1. Ga5PAs2Sb2 (0 1 0) surface (space group Cm), 4.1 Å thick film: HSE computed smallest direct gap 2.157 eV
2. Ru4NiSi5 (space group C2/m): HISS computed band gap 0.0 eV
3. Ca4N2ClI (11-20) surface (space group R-3m), 7.4 Å thick film: HSE mean distance to the nearest neighbour 2.464 Å, distance between the film's outermost nuclei 7.080 Å, shortest distance between two atoms 2.222 Å
4. Al8P7As (space group Pm): optPBE-vdW computed widest gap near the Fermi level 1.552 eV, computed gap between filled and empty levels 1.552 eV
5. Zn2SeTe (space group I-42d): SG4 volume 25 Å³/atom
6. Mg3Ni4P4 (space group C2/m), neutral Ni-on-Mg antisite (6-fold site), 33-atom cell: LDA density of states within about 0.4 eV of the Fermi level 0.446 states/eV per atom
7. GeC (space group P-6m2), point defect Ga_Ge (3-fold site), substituted fraction x = 1/16: r²SCAN lattice constant a 3.217 Å, lattice constant c 10.84 Å, mean distance from the doped site to its 3 nearest neighbours 1.999 Å, change in volume per atom 0.111 %
8. Ta4FeP (space group P4/mcc), point defect Ni_Fe, substituted fraction x = 1/4: GGA-PBEsol density of states within about 0.4 eV of the Fermi level 0.801 states/eV per atom
9. Sr5Au4Ge (space group P4/mmm): GGA-PBEsol volume 27 Å³/atom
10. ZrPdIn2 (0 0 1) surface (space group Cmcm), 10.4 Å thick film: LDA (remark: doubtful: it includes the strain energy of another functional's geometry) surface energy 1.8 J/m2
11. Ba2Cu2SSe2 (space group C2/m), Pb substituting for Cu, 1 in 8: LDA (remark: doubtful: it includes the strain energy of another functional's geometry) substitution energy 1.1 eV
12. Pb2CoTeO6 (space group C2/m): LDA largest spin moment on one atom 2.476 μB; vs observed: Pb2CoTeO6 (monoclinic ordered double perovskite, P21/c): ordered moment = 2.43 μB (for Co, 5 K, neutron powder diffraction)
13. Ca2CdAsSb (space group Cmc21), (100) surface, 6.6 Å film: HSE ionization energy 4.4 eV
14. LiAuS2 (space group C2/m), (100) surface, 13.4 Å film: AM05 surface energy 0.2 J/m2
15. Pd20Zn3Cd (space group I4/mmm): MACE-MPA-0 (machine-learned potential) energy of formation -0.2 eV/atom
16. YAgAl4Ge2 (space group R-3m), point defect Cu_Ag, substituted fraction x = 1/4: GGA-PBEsol substitution energy -0.6 eV
17. ZrB2, (10-11) thin film, ca. 13 Å thick: GGA-PBEsol work function 4.2 eV
18. RhPtGa4 (space group P4/mmm), point defect Pb_Ga, substituted fraction x = 1/16: r²SCAN substitution energy 1.2 eV
19. Fe3Co2Ni7 (space group Amm2), neutral point defect C_i, 24-atom supercell, referenced to the pure elements: GGA-PBEsol defect formation energy 0.7 eV
20. MnRh3Ga2 (11-20) surface (space group P-3m1), 4.2 Å thick film: SevenNet-0 (machine-learned potential) surface energy 1.6 J/m2
21. EuCdSn (10-10) surface (space group P6_3mc), 12.7 Å thick film: HSE work function 4.5 eV
22. Sc3Pd7 (1 0 0) surface (space group C2/m), 14.1 Å thick film: r²SCAN computed band gap 0.0 eV
23. Ag2Bi2O2SSe (space group P4mm), P substituting for S, 1 in 4: r²SCAN+D3(BJ) substitution energy 2.0 eV
24. Sc2Hf3ZrAl6 (space group Imm2): r²SCAN volume 19 Å³/atom